Computed values

PBE+D3(BJ) run on (0001) 4H-Ag surface, 11.7 Å thin film finished: D(E) averaged from about 0.2 eV below to about 0.2 eV above EF = 0.286 states/eV per atom
SevenNet-l3i5 (machine-learned potential) run on NbS2, neutral Nb vacancy in a sheet, 36-atom cell, S-rich finished: ΔEf = 2.04 eV
PBE+D3(BJ) run on BiSbSeTe2 (space group R3m) finished: wavenumber of the lowest-lying optical phonon at the Brillouin zone centre (negative if imaginary) = 45.14 1/cm
MACE-MPA-0 (machine-learned potential) run on Ti2CN (space group R-3m), neutral O interstitial (O_i), 28-atom host supercell, chemical potentials taken from the elemental phases finished: ΔEf = 1.58 eV
optB88-vdW run on TaNbP2 (space group Cm), Si substituting for P (site 7 of 8), 6.25% Si finished: D(E) averaged from about 0.4 eV below to about 0.4 eV above EF = 0.280 states/eV per atom
DFT (PBE) run on (11-20) Sc2V surface (space group P-6m2), 4.7 Å thin film finished: magnetization M = 0.60 Bohr magnetons per atom
PBE+D3 run on (100) Bi2O2S surface (space group I4/mmm), 7.6 Å thin film finished: E_vac − E_VBM = 5.07 eV
DFT (PBEsol) run on (110) MnFeCo2 surface (space group P4mm), 6.9 Å thin film (remark: doubtful) finished: E_vac − EF = 4.71 eV
PET-OMAD-S (machine-learned potential) run on RbLi2CaSe4 (space group Cm), neutral missing Rb atom (v_Rb), 32-atom host supercell, chemical potentials taken from the elemental phases finished: ΔEf = 2.98 eV
DFT (PBEsol) run on scrutinyite (PbO2) finished: a = 5.066 angstrom, b-axis lattice constant = 5.931 angstrom, cell length c = 5.478 angstrom; vs experimental value: a = 4.947, b = 5.951, c = 5.497 Å (diffraction, on the paper's own axes)
DFT (PBE) run on (101) beta-PdZn surface (space group P4/mmm), 17.7 Å thin film finished: mean nearest-neighbour (NN) spacing = 2.644 angstrom, geometric slab thickness excluding atomic radii = 15.68 angstrom, minimum atomic pair distance r_min = 2.590 angstrom
r2SCAN meta-GGA run on Co2NiSi6 (space group I4/mmm), neutral missing Si atom (v_Si) (next to 4 Co), 45-atom host supercell, chemical potentials taken from the elemental phases finished: ΔEf = 2.51 eV
DFT (PBEsol) run on (10-10) TaW2N3 surface (space group P-62m), 17.3 Å thin film finished: mean nearest-neighbour (NN) spacing = 2.151 angstrom, geometric slab thickness excluding atomic radii = 15.62 angstrom, minimum atomic pair distance r_min = 2.033 angstrom
PBE0@PBE run on In2GaAlS6 (space group R3), neutral missing S atom (v_S) (site 2 of 2), supercell of 30 atoms (remark: doubtful) finished: calculated max. energy gap near EF = 2.122 eV, calculated energy separation between the highest filled and lowest empty states = 2.122 eV
PW91 run on metacinnabar (HgS), (110)-oriented surface, 6.2 Å thin film finished: E_vac − E_VBM = 5.45 eV; vs experimental value: HgS (phase not stated): ionisation energy = 5.9 eV (photoelectric threshold)
DFT (PBEsol) run on aurostibite (AuSb2), (001)-oriented surface, 13.3 Å thin film finished: surface formation energy = 0.49 J m-2
r2SCAN meta-GGA run on (11-20) InBP2 surface (space group R3m), 5.4 Å thin film finished: E_vac − E_VBM = 4.29 eV
DFT-LDA run on (001) Mg2LaNi surface (space group Cmcm), 12.4 Å thin film finished: calculated energy band gap = 0.00 eV
DFT (PBE) run on (110) B2 RhAl surface, 10.6 Å thin film finished: E_vac − EF = 4.85 eV
PBE+D3(BJ) run on InGa3Te4 (space group P3m1) finished: a = 4.133 angstrom, cell length c = 16.78 angstrom
DFT (PBE) run on PtCu5 (space group P-3m1), Fe substituting for Cu (site 3 of 3), 20% Fe finished: D(E) averaged from about 0.4 eV below to about 0.4 eV above EF = 0.816 states/eV per atom
DFT (PBEsol) run on TiTaSi4 (space group C2), Mo incorporated on the Ti sublattice (Mo_Ti), on 1 of 5 sublattice sites finished: D(E) averaged from about 0.4 eV below to about 0.4 eV above EF = 0.417 states/eV per atom
vdW-DF-C09 run on WMo2ReS8 (space group Pmm2), neutral H interstitial, 24-atom cell finished: D(E) averaged from about 0.4 eV below to about 0.4 eV above EF = 0.312 states/eV per atom
SevenNet-l3i5 (machine-learned potential) run on Mg2PCl (space group P3m1) finished: ΔEf = -1.08 eV/atom
r2SCAN+rVV10 run on Fe2Ni2AuCu (space group Pm), neutral Au vacancy, 36-atom cell finished: D(E) averaged from about 0.4 eV below to about 0.4 eV above EF = 0.796 states/eV per atom, degree of spin polarisation around EF = -61.58 %, max. atomic spin moment ms = 3.080 Bohr magnetons
DFT (PBEsol) run on FeSb2 (space group Pnnm) finished: V/N = 19.3 Å³/atom; vs experimental value: volume = 20.32 Å³/atom (diffraction)
DFT (PBE) run on La2Pd2Pt2Ga3Al3 (space group P-3m1) (remark: doubtful: it includes the strain energy of another functional's geometry) finished: ΔEf = -0.84 eV/atom
DFT-LDA run on InAlS3 (space group P63/mmc), neutral In vacancy, 30-atom cell, from the pure elements finished: ΔEf = 5.01 eV
r2SCAN meta-GGA run on ScBi2FeO6 (space group R3), Cl incorporated on the O sublattice (Cl_O) (site 1 of 2), 16.7% Cl substitution (remark: not the ground state) finished: calculated max. energy gap near EF = 1.615 eV, calculated energy separation between the highest filled and lowest empty states = 0.466 eV
DFT (PBEsol) run on SrIn2 (space group P63/mmc), (10-11) surface, 7.6 Å film finished: E_vac − EF = 3.50 eV
DFT (PBEsol) run on RuSbS (space group P21/c) finished: minimum atomic pair distance r_min = 2.309 angstrom
DFT (PBE) run on (11-20) Ga3PAsSb surface (space group P3m1), 6.2 Å thin film finished: E_vac − E_VBM = 4.99 eV